Benchmark for Ir2ZnB2 (I4/mmm)

Volume. Calculations give 11.29 Å³/atom with MACE-MPA-0 (machine-learned potential), 11.03 Å³/atom with WC, 11.37 Å³/atom with PBE, 11.47 Å³/atom with revPBE, 10.68 Å³/atom with PET-OMAD-S+D3(BJ) (machine-learned potential), 11.39 Å³/atom with PET-OMat-S (machine-learned potential), 10.86 Å³/atom with revTPSS, 11.1 Å³/atom with r2SCAN and 11.01 Å³/atom with PBEsol. Measurements give 11.08 Å³/atom (diffraction).

Lattice constant c. Calculations give 12.56 Å with PBEsol and 12.72 Å with PBE. Measurements give 12.621 Å (diffraction).

Lattice constant a. Calculations give 2.989 Å with PBE and 2.955 Å with PBEsol. Measurements give 2.963 Å (diffraction).